## Al5P2Sb3 (I-4m2)
PET-MAD-S 1.6 (machine-learned potential) results
Voigt–Reuss–Hill shear modulus: 34.29 GPa
VRH Young's modulus: 86.44 GPa
elastic tensor component C11: 110.7 GPa
elastic tensor component C12: 24.52 GPa
elastic tensor component C13: 44.80 GPa
elastic tensor component C33: 91.59 GPa

## CsRbH4As2 (#6)
PBEsol results
volume per atom: 25.3 Å³/atom

## Ti3C2 (#167)
HSE06 results
electronic DOS in a window of about ±0.2 eV centered on the Fermi energy: 0.436 states/eV per atom

## Hf2MoSiC4 (#156)
optB88-vdW results
electronic DOS in a window of about ±0.2 eV centered on the Fermi energy: 0.295 states/eV per atom

## GaAlSe3 (#155)
rMGGAC results
remark: doubtful
electron effective mass m*: 0.13 mₑ

## TiCrSe2 (#162)
r2SCAN results
remark: doubtful
electronic DOS in a window of about ±0.4 eV centered on the Fermi energy: 0.709 states/eV per atom
spin polarization ratio near the Fermi energy: -26.20 %
frequency of the highest optical mode at Γ in the computed cell: 240.8 cm-1
largest local magnetic moment (spin contribution): 3.791 Bohr magnetons

## GaNbO4 (C2/m), -1.5% biaxial strain in the (001) plane
r2SCAN results
lattice constant a: 12.30 angstrom
b: 3.738 angstrom
c-axis length: 6.691 angstrom
ρ: 5.134 g/cc
average nearest-neighbor distance: 1.870 angstrom
minimum first-shell coordination distance d_min of O: 1.795 angstrom
measured: GaNbO4 (C2/m): a = 12.66, b = 3.792, c = 6.615 Å (diffraction, on the paper's own axes)

## Os2B3 (#194)
LAK results
volume per atom: 9.7 Å³/atom

## TiWPt6 (#187)
LDA results
volume per atom: 14.8 Å³/atom

## Sn2GePb5 (Cmm2), +2% biaxial strain in the (001) plane
HSE06 results
volume per atom: 38.1 Å³/atom

## CaRu2Zn2B (P4/mmm)
HISS results
electronic DOS in a window of about ±0.2 eV centered on the Fermi energy: 0.323 states/eV per atom

## InGa2BP4 (#8)
PET-OMat-S (machine-learned potential) results
frequency of the highest optical mode at Γ in the computed cell: 670.4 cm-1